First-principles data

1. SnCu₄P₁₀ (No. 160), neutral P monovacancy (V(P)) (site 4 of 4), 30-atom cell, from the pure elements: PET-MAD-S 1.6 (machine-learned potential) formation energy 1.97 eV
2. Hg₂TeS (No. 115): PBEsol bulk modulus 49 GPa
3. GeSb₂Se₄ (No. 160), freestanding sheet, 1 layer: vdW-DF-cx cleavage energy 0.44 J/m²
4. Hf₃C₂N (No. 139), Nb atom occupying a Hf lattice site (Nb(Hf)) (next to 2 C and 4 N), 1 in 15: PBE (remark: doubtful: it includes the strain energy of another functional's geometry) substitution energy 1.47 eV
5. Zn₄MnTe₅ (No. 8), neutral interstitial O atom (Oᵢ), 30-atom cell, from the pure elements: PBE formation energy -0.36 eV
6. cobalt aluminide, (110)-oriented slab, about 10 Å thick, with Pt for the outermost Al: PBEsol density of states within about 0.2 eV of the Fermi level 0.978 states/eV per atom, spin polarisation near the Fermi level -46.15 %, largest spin moment on one atom 1.368 μB
7. TiSiO4 (I41md): PBE lowest optical phonon at the zone centre (negative if imaginary) -108.7 cm⁻¹
8. ZnCdMg₂Te₄ (No. 8), neutral Te monovacancy (V(Te)) (next to 1 Cd, 2 Mg and 1 Zn), 32-atom cell, from the pure elements: r2SCAN formation energy 3.37 eV
9. WSSe (P-3m1), sheet, 4 layers: r2SCAN electron affinity 3.58 eV
10. Pd₂SrAs₂ (No. 139): r2SCAN density of states within about 0.2 eV of the Fermi level 0.380 states/eV per atom
11. Al₂La₂I (No. 194), neutral I self-interstitial (Iᵢ), 40-atom cell: r2SCAN+D3(BJ)-ATM density of states within about 0.4 eV of the Fermi level 0.446 states/eV per atom
12. Zn₅Cd₃S₈ (No. 6): Stillinger-Weber (force field) volume 21.6 Å³ per atom
13. ZrHfS₂TeSe (No. 6), Sb atom occupying a S lattice site (Sb(S)) (site 4 of 4), 1 in 8: PBE+D3(BJ) calculated gap between filled and empty levels 0.000 eV
14. WVTiN₃ (No. 38): PET-MAD-S 1.6 (machine-learned potential) bulk modulus 306 GPa
15. CdCl2 (R-3m), neutral Cd vacancy, 48-atom cell, Cd-rich: MACE-MPA-0+D3(BJ) (machine-learned potential) formation energy 3.46 eV
16. Cd₂MgSeTe₂(010) surface (No. 8), 6.7 Å film: PBEsol electron affinity 3.73 eV
17. CoMoSi(110) surface (No. 216), 9.7 Å film: PBEsol work function 4.77 eV
18. NbGe2 (I4/mmm): PBE calculated band gap 0.00 eV [measured: NbGe2 (phase not stated): band gap = 0 eV (metallic, no gap)]
19. La2TiBiO6 (R3), Zr substituting for Ti, 1 in 4: PBEsol lattice constant a 5.952 Å, lattice constant c 15.51 Å, mean distance from the doped site to its 3 nearest neighbours 2.029 Å, change in volume per atom 1.125 %
20. BaGe₃ (No. 194): LDA (remark: doubtful: the k-mesh, or the interpolation on it, may be too coarse) density 6.131 g/cm³, mean distance to the nearest neighbour 2.760 Å, lattice constant a 6.652 Å, lattice constant c 5.021 Å, mean distance from Ge to its 10 nearest neighbours 3.038 Å [measured: a = 6.829, c = 5.03 Å (293 K, powder XRD)]
21. Zn₂CdMg₃O₆ (No. 156), neutral Zn-on-Mg antisite (Zn(Mg)) (site 2 of 3), 36-atom cell: r2SCAN calculated widest gap near the Fermi level 1.367 eV, calculated gap between filled and empty levels 1.367 eV
22. gold, (111)-oriented slab, about 12 Å thick: r2SCAN (remark: doubtful) work function 5.11 eV
23. InNaF₄ (No. 166): PW91 calculated widest gap near the Fermi level 4.258 eV, calculated gap between filled and empty levels 4.258 eV
24. In₄TeSe₂S (No. 156), Sb atom occupying a Te lattice site (Sb(Te)), 1 in 4: PBE+D3(BJ) (remark: doubtful: the moment doesn't fit the electron count, so bands are partly filled on this k-mesh) calculated gap between filled and empty levels 0.000 eV
25. Ni₂Fe₂AsP (No. 166): PW91 density of states within about 0.2 eV of the Fermi level 1.019 states/eV per atom, spin polarisation near the Fermi level -60.17 %, largest spin moment on one atom 0.819 μB
26. zirconium titanate(100) surface (No. 12), 15.2 Å film: PET-OMAD-S (machine-learned potential) surface energy 1.19 J/m²
27. GeSc2Te4 (I-4m2), (100) surface, 8.9 Å film: PBEsol electron affinity 4.35 eV
28. NbHf₅C₆ (No. 164), W atom occupying a Nb lattice site (W(Nb)), 1 in 4: r2SCAN density of states within about 0.4 eV of the Fermi level 0.191 states/eV per atom
29. NaCs₂Br₃(112̄0) surface (No. 164), 7.1 Å film: PBE calculated smallest direct gap 3.616 eV
30. Mo₃WSTe₇ (No. 6), Cl atom occupying a S lattice site (Cl(S)), 1 in 4: PBE+D3(BJ) density of states within about 0.4 eV of the Fermi level 0.342 states/eV per atom
31. PZT 50/50 (No. 38): SevenNet-l3i5 (machine-learned potential) lowest optical phonon at the zone centre (negative if imaginary) 21.27 cm⁻¹
32. GaAl₃N₄, freestanding sheet: PBEsol highest zone-centre vibration of the computed cell 878.9 cm⁻¹